crystal & space group & system & theory & remark & result & experimental value \\
\hline
Ge$_{3}$Sn$_{2}$SiN$_{8}$ & Pm & - & MACE-MPA-0 (machine-learned potential) & - & bulk modulus 133 GPa & - \\
MgPtMnO$_{4}$ & Imma & - & PET-OMat-S (machine-learned potential) & - & volume 12 Å³ per atom & - \\
MnAlGe & - & (100) film, about 8 Å thick, with Cr for the outermost Mn & r²SCAN & - & calculated band gap 0.0 eV & - \\
HfSnS$_{2}$Se$_{2}$ & P3m1 & In replacing Sn (In$_{Sn}$), site fraction 1/4 & rev-vdW-DF2 & - & substitution energy 0.3 eV & - \\
(110) B2 HfRu surface & - & 6.8 Å thick & GGA-PBEsol & - & work function 4.5 eV & - \\
ZrTiN & Cmmm & - & PET-OMAD-S (machine-learned potential) & - & volume 14 Å³ per atom & - \\
(100) Cu$_{3}$Sn surface & Pmmn & 8.7 Å thick & LDA & - & density of states within about 0.2 eV of the Fermi level 0.309 states/eV per atom & - \\
(001) Fe$_{2}$Co surface & Fmmm & 12.1 Å thick & EAM (force field) & - & surface energy 1.5 J/m² & - \\
ordered LiBr$_{0.5}$I$_{0.5}$ & P3m1 & neutral missing Br atom (V$_{Br}$), 36-atom host supercell & GGA-PBEsol & - & net spin moment of the cell 1 μB; largest spin moment on one atom 0.029 μB & - \\
ordered WSe$_{1.25}$Te$_{0.75}$ & P1 & neutral Se on the Te site (Se$_{Te}$) (site 1 of 3), 24-atom host supercell & HSE06@PBE & - & calculated widest gap near the Fermi level 1.314 eV; calculated gap between filled and empty levels 1.314 eV & - \\
TaWSSe$_{3}$ & P3m1 & Cl replacing S (Cl$_{S}$), site fraction 1/4 & PBE+D3(BJ) & - & lattice constant a 3.318 Å; lattice constant c 12.60 Å; mean distance from the doped site to its 3 nearest neighbours 2.566 Å; change in volume per atom 0.389 % & - \\
SnPtS3Se & Ima2 & neutral Se-on-S antisite (next to 2 Pt and 1 Sn), 24-atom cell, from the pure elements & r²SCAN & - & formation energy 0.1 eV & - \\
Cu$_{2}$SiO$_{4}$ & I4$_{1}$/amd & - & vdW-DF-cx & doubtful & formation energy -1.4 eV per atom & - \\
(001) silicon surface & - & slab thickness 9.5 Å, H-passivated & GGA-PBE & - & surface energy relative to the bulk and H2 molecules 0.475 J/m² & - \\
(100) ordered Si$_{1.5}$Ge$_{0.5}$C surface & Imm2 & 8.1 Å thick & GGA-PBE & - & mean distance to the nearest neighbour 1.965 Å; distance between the film's outermost nuclei 8.023 Å; shortest distance between two atoms 1.812 Å & - \\
Mo2N & R-3m & - & GGA-PBE & - & density of states within about 0.2 eV of the Fermi level 0.585 states/eV per atom; mean Fermi velocity 3.969 10⁵ m/s & - \\
Al5P4As & Imm2 & (100) surface, 5.8 Å film & PBE+D3(BJ) & - & calculated band gap 0.4 eV & - \\
(10$\bar{1}$0) omega-phase titanium surface & - & 6.6 Å thick & WC & - & density of states within about 0.2 eV of the Fermi level 1.817 states/eV per atom & - \\
scacchite (manganese(II) chloride) & R$\bar{3}$m & ultrathin sheet, 1 ML & HSEsol & not the ground state & electron affinity 3.3 eV & - \\
Hf2SSeTe2 & Cm, no. 8 & neutral missing selenium atom (site 1 of 2), 24-atom cell & PBE+D3(BJ) & - & mean outward shift of the defect site's first shell of neighbours -0.007 Å; largest shift of a host atom 0.056 Å & - \\
(110) LiAg$_{2}$Cd surface & Fm$\bar{3}$m & 9.1 Å thick & GGA-PBEsol & - & surface energy 0.9 J/m² & - \\
Bi4SeS & P-3m1 & neutral Bi vacancy (next to 3 Bi and 3 S), 36-atom cell & PBE+D3(BJ) & - & density of states within about 0.4 eV of the Fermi level 0.407 states/eV per atom & - \\
ordered Ge$_{1.5}$Si$_{1.5}$N$_{4}$ & R$\bar{3}$m & Sb replacing Si (Sb$_{Si}$) (6-fold site), site fraction 1/6 & GGA-PBEsol & doubtful & substitution energy 5.3 eV & - \\
Au5Sn & R32 & In substituting for Sn, 1 in 4 & GGA-PBEsol & - & density of states within about 0.4 eV of the Fermi level 0.292 states/eV per atom & - \\
(010) FeNiB$_{2}$ surface & Pmn2$_{1}$ & 10.4 Å thick & GGA-PBEsol & doubtful & calculated band gap 0.0 eV & - \\
ScIn2AlO6 & R3 & neutral In vacancy (site 2 of 2), 40-atom cell & optB88-vdW & - & net spin moment of the cell 3 μB; largest spin moment on one atom 0.452 μB & - \\
(11$\bar{2}$0) ordered Cd$_{0.5}$Zn$_{0.5}$Se surface & P3m1 & 6.3 Å thick & GGA-PBE & - & mean distance to the nearest neighbour 2.488 Å; distance between the film's outermost nuclei 4.690 Å; shortest distance between two atoms 2.406 Å & - \\
ordered AlAs$_{0.25}$P$_{0.75}$ & P$\bar{4}$3m & - & GGA-PBE & - & mean electron effective mass 0.31 electron masses & - \\
TaSi$_{5}$Ge$_{6}$ & P$\bar{4}$m2 & neutral Si on the Ge site (Si$_{Ge}$) (site 1 of 3), 24-atom host supercell & GGA-PBEsol & - & density of states within about 0.4 eV of the Fermi level 0.332 states/eV per atom & - \\
bismuth telluride & R$\bar{3}$m & ultrathin sheet, layer count 2 & HSE & - & calculated band gap 0.9 eV & Bi2Te3 (rhombohedral tetradymite, R-3m): band gap = 0.14 eV (film, 10 layers, 300 K, ARPES) \\
(110) B2 W$_{0.5}$Mo$_{0.5}$ surface & Pm$\bar{3}$m & 17.8 Å thick & r²SCAN & - & surface energy 3.3 J/m² & - \\
MnVBi$_{2}$ & P$\bar{3}$m1 & - & GGA-PBE & - & formation energy 0.3 eV per atom & - \\